crystal & symmetry & system & functional & remark & result & measured \\
\hline
rhombohedral BN & - & under uniaxial strain of +1% in the [11$\bar{2}$0] direction & LDA & - & mean atomic volume 8.6 A^3/atom & unstrained BN (F-43m): volume = 5.91 Å³/atom (diffraction) \\
CaCo2SiP & Fmm2 & - & MACE-MPA-0 (machine-learned potential) & - & mean atomic volume 14.8 A^3/atom & - \\
Sc3In3HfSe8 & R-3m & - & r²SCAN & doubtful: the gap is so narrow that the bands may be inverted & electron effective mass 0.56 m_0 & - \\
rock-salt PbSe & - & sheared by +4.5% between the [110] and [001] axes & GAM & - & calculated energy band gap 0.20 eV & unstrained PbSe (halite, Fm-3m): band gap = 0.26 eV (298 K) \\
triclinic CdIn$_{2}$SeTe$_{3}$ & P1 & - & evGW0@r2SCAN & - & calculated energy band gap 1.81 eV & - \\
monoclinic Zn$_{7}$SeS$_{5}$Te & Cm & - & Stillinger-Weber (force field) & - & mean atomic volume 21.7 A^3/atom & - \\
monoclinic PdTeO$_{4}$ & C2/c & - & DD-RSH-CAM & - & calculated energy band gap 2.77 eV & - \\
CsCl-type RhIn & Pm$\bar{3}$m & (001) biaxial strain, ε = -3% & HSE03 & - & calculated energy band gap 0.00 eV & - \\
ilmenite-type NiTiO$_{3}$ & - & under uniaxial strain of +1.5% in the [1$\bar{1}$00] direction & r²SCAN & not the ground state; without LO-TO splitting & highest optical phonon frequency at Γ 691 cm-1 & unstrained NiTiO3 (R-3): highest zone-centre phonon = 705 cm⁻¹ (powder, Raman spectroscopy) \\
monoclinic GdGaO$_{3}$ & C2/m & - & GGA-PBEsol & - & magnetic moment 1.40 μB/atom & - \\
rhombohedral Ni$_{4}$Au & R$\bar{3}$m & P = 2 GPa & CHGNet 0.3.0 (machine-learned potential) & - & mean atomic volume 12.5 A^3/atom & - \\
CaZn2PCl3 & Pm & on the lattice of CaZn2PBr3 & GW (G0W0 from HSE06) & - & calculated direct gap E$_{g}$,dir 4.122 eV & - \\